DFT results

We ran DFT-r2SCAN on Al2BiLaO6 in I-42m (+0.75% strain applied along the [100] axis) and found that its mean atomic volume is 10.8 Å³ per atom.
When 4H-CSi (+1% (0001) biaxial strain) is calculated with non-SCC DFTB (tight binding), the mean atomic volume is 10.7 Å³ per atom. Measurements on unstrained CSi (24-layer polytype, R3m) find a volume of 10.37 Å³/atom (diffraction).
When Ca2FeI6 in Fm-3m is calculated with PET-MAD-S 1.6 (machine-learned potential), the mean atomic volume is 33.5 Å³ per atom.
We ran PBEsol+D4 on Au2ClP in R3m and found that its mean atomic volume is 21.0 Å³ per atom.
When MgTe in F-43m is calculated with PET-OMat-S (machine-learned potential), the mean atomic volume is 34.5 Å³ per atom. Measurements on MgTe (P63mc) find a volume of 32.42 Å³/atom (diffraction).
We ran SevenNet-l3i5 (machine-learned potential) on Al2Ti in Cmmm and found that its mean atomic volume is 15.9 Å³ per atom. As measured, it has a volume of 16.09 Å³/atom (diffraction).
We ran DFT-r2SCAN on K2WCl6 in Fm-3m (+1% biaxial strain in the (001) plane) and found that its mean atomic volume is 26.2 Å³ per atom.
We ran DFT-PBE on AlGaN2 in Cm (-1.2% (001) biaxial strain) and found that its mean atomic volume is 11.0 Å³ per atom.
When HfS8VZr2 in C2/m is calculated with MACE-MPA-0 (machine-learned potential), the mean atomic volume is 22.4 Å³ per atom.
When NbO6Sr2Zr in I4/m (-1.2% (100) biaxial strain) is calculated with DFT-PBE, the mean atomic volume is 13.6 Å³ per atom.
When K2NiF4-type Ca2O4Si (+1% (110) biaxial strain) is calculated with DFT-PBEsol, the mean atomic volume is 10.7 Å³ per atom. As measured, unstrained Ca2O4Si (P21/c) has a volume of 12.32 Å³/atom (diffraction).
We ran PET-OMat-S (machine-learned potential) on wurtzite AlN in P6_3mc and found that its mean atomic volume is 10.6 Å³ per atom. In the lab, it shows a volume of 10.43 Å³/atom (diffraction).
We ran EAM (force field) on AlCoMoTi in F-43m and found that its mean atomic volume is 15.8 Å³ per atom.
When NaCl-type NTb (+1.6% strain applied along the [111] axis) is calculated with PET-OMat-S (machine-learned potential), the mean atomic volume is 15.2 Å³ per atom. When unstrained NTb (Fm-3m) is measured, the volume is 15.01 Å³/atom (diffraction).
We ran DFT-PBE on CaPbHf2O6 in P4/mmm and found that its mean atomic volume is 14.0 Å³ per atom.
When MgB2ZrO6 in R-3 is calculated with MACE-MPA-0 (machine-learned potential), the mean atomic volume is 10.3 Å³ per atom.